Calculated properties

PET-OMAD-S (machine-learned potential) run on Hf2Zr3C2N3 (space group Immm), (010) surface, 4.6 Å film finished: surface energy = 1.60 J/m2
DFT (PBE) run on MoW₃S₄Te₄ (space group Pm), neutral vacant S site (site 4 of 4), 24 atoms per supercell (remark: doubtful) finished: density of states within about 0.4 eV of the Fermi level = 0.351 states/eV per atom
DFT (PBEsol) run on HfSe2, sheet finished: ionization energy = 5.46 eV
DFT (PBEsol) run on Ga₄PAs₃(112̄0) slab (space group R3m), 10.1-Å-thick slab finished: electron affinity = 4.07 eV
PBE+D3(BJ) run on Hf₂S₂TeSe (space group P3m1) (remark: doubtful) finished: density of states within about 0.4 eV of the Fermi level = 0.170 states/eV per atom
PBE+D3 run on NaGeN (space group P63mc), (11-20) surface, 4.7 Å film finished: electron affinity = 1.84 eV
DFT (PBE) run on Ga4AlP2As3 (space group R3m) finished: mean electron mass = 0.11 m_e
r2SCAN meta-GGA run on L10 NiFe (space group P4/mmm) finished: net moment = 1.72 μB/atom; vs measured: NiFe (alloy, Fm-3m): saturation moment per atom 1.64 μB (magnetic induction)